{"compound": "NiV2S4", "space_group": "C2/m", "method": "revPBE", "V/N [Å³ per atom]": 15.3}
{"compound": "NiIn4", "space_group": "I4/mmm", "method": "r²SCAN", "V/N [Å³ per atom]": 21.6}
{"compound": "Fe6CoPdNi2", "space_group": "P4mm", "system": "under uniaxial strain of +1.5% in the [100] direction", "method": "PET-OMat-S (machine-learned potential)", "V/N [Å³ per atom]": 12.0}
{"compound": "zinc-blende mercuric telluride", "method": "revPBE+D3(BJ)", "V/N [Å³ per atom]": 35.0, "measured": "volume = 33.50 Å³/atom (diffraction)"}
{"compound": "high quartz (silicon dioxide)", "system": "(0001) in-plane biaxial strain of +1.5%", "method": "PET-OMat-S (machine-learned potential)", "V/N [Å³ per atom]": 14.2, "measured": "unstrained SiO2 (P6222): volume = 13.23 Å³/atom (diffraction)"}
{"compound": "Fe2SeS", "space_group": "Pmc21", "method": "GGA-PBEsol", "V/N [Å³ per atom]": 12.8}
{"compound": "Ga5AlN6", "space_group": "Cm", "method": "SevenNet-l3i5 (machine-learned potential)", "V/N [Å³ per atom]": 11.5}
{"compound": "InB4N5", "space_group": "R3m", "method": "GGA-PBEsol", "V/N [Å³ per atom]": 7.5}
{"compound": "ScHfFe4", "space_group": "F-43m", "system": "+3% biaxial strain in the (110) plane", "method": "GGA-PBEsol", "V/N [Å³ per atom]": 13.9}
{"compound": "Lu4FeIn6Ga6", "space_group": "Im-3m", "method": "GGA-PBE", "V/N [Å³ per atom]": 20.9}
{"compound": "RbCd2AsSe", "space_group": "I-4m2", "method": "GGA-PBE", "V/N [Å³ per atom]": 35.0}
{"compound": "WMo2", "space_group": "Fmmm", "system": "under uniaxial strain of -1% in the [001] direction", "method": "PET-OMat-S (machine-learned potential)", "V/N [Å³ per atom]": 15.9}
{"compound": "CdMnSSe", "space_group": "Cm", "system": "-0.5% biaxial strain in the (001) plane", "method": "SevenNet-0 (machine-learned potential)", "V/N [Å³ per atom]": 25.9}
{"compound": "tungstenite (tungsten disulphide)", "space_group": "P63/mmc", "system": "P = 0.5 GPa", "method": "GFN1-xTB (tight binding)", "V/N [Å³ per atom]": 16.9, "measured": "WS2 (P63/mmc) at ambient pressure: volume = 17.68 Å³/atom (diffraction)"}
{"compound": "MnFePtNi", "space_group": "Pmm2", "method": "PET-OMat-S (machine-learned potential)", "V/N [Å³ per atom]": 13.1}
{"compound": "AlB2N2P", "space_group": "P3m1", "method": "GGA-PBEsol", "V/N [Å³ per atom]": 9.3}
{"compound": "rock-salt hafnium monoboride", "space_group": "Fm-3m", "method": "PET-OMAD-S (machine-learned potential)", "V/N [Å³ per atom]": 13.8}
{"compound": "La2TiScO6", "space_group": "P4/mmm", "method": "SevenNet-0 (machine-learned potential)", "V/N [Å³ per atom]": 12.9}
{"compound": "beta-lead(IV) oxide", "space_group": "P42/mnm", "method": "GGA-PBE", "V/N [Å³ per atom]": 14.8, "measured": "volume = 13.87 Å³/atom (diffraction)"}
{"compound": "BaAl4", "space_group": "I4/mmm", "system": "under uniaxial strain of +1.5% in the [001] direction", "method": "BLYP", "V/N [Å³ per atom]": 25.8}
{"compound": "Fe2OSe", "space_group": "R-3m", "method": "SevenNet-l3i5 (machine-learned potential)", "remark": "not the ground state; doubtful: it relaxed to a cell whose proportions differ from the given one's by over 8%", "V/N [Å³ per atom]": 13.0}
{"compound": "ZrTi3O8", "space_group": "C222", "system": "(010) in-plane biaxial strain of +3%", "method": "LDA+U", "V/N [Å³ per atom]": 12.4}
{"compound": "kesterite-type copper zinc tin sulfide", "system": "under uniaxial strain of +4.5% in the [100] direction", "method": "PET-OMAD-S+D3(BJ) (machine-learned potential)", "V/N [Å³ per atom]": 18.9, "measured": "unstrained Cu2ZnSnS4 (I-4): volume = 20.02 Å³/atom (293 K, diffraction)"}
{"compound": "gadolinium indate", "space_group": "C2/m", "method": "GGA-PBE", "V/N [Å³ per atom]": 15.0, "measured": "GdInO3 (P63cm): volume = 14.27 Å³/atom (273 K, diffraction)"}
{"compound": "CSi3", "space_group": "R3m", "method": "GGA-PBE", "V/N [Å³ per atom]": 14.8}
{"compound": "CoNi2Al3", "space_group": "P2/m", "method": "GGA-PBEsol", "V/N [Å³ per atom]": 11.6}
{"compound": "tetragonal hafnia", "system": "(110) in-plane biaxial strain of -1%", "method": "GGA-PBE", "V/N [Å³ per atom]": 11.0, "measured": "unstrained HfO2 (P21/c): volume = 11.53 Å³/atom (diffraction)"}
{"compound": "SnSiO4", "space_group": "Cmmm", "system": "(001) in-plane biaxial strain of -0.75%", "method": "GGA-PBEsol", "V/N [Å³ per atom]": 9.9}
{"compound": "Ni3Cd4Sn3", "space_group": "Im-3m", "method": "GGA-PBE", "V/N [Å³ per atom]": 19.7}
{"compound": "SrCoNO2", "space_group": "P4/mmm", "method": "GGA-PBEsol", "V/N [Å³ per atom]": 10.9}
{"compound": "CuFe7C2", "space_group": "P4/mmm", "system": "-1.5% biaxial strain in the (001) plane", "method": "PET-OMat-S (machine-learned potential)", "V/N [Å³ per atom]": 10.5}
{"compound": "TiMo3CN3", "space_group": "P3m1", "system": "(11-20) in-plane biaxial strain of -2.25%", "method": "SevenNet-0 (machine-learned potential)", "V/N [Å³ per atom]": 10.1}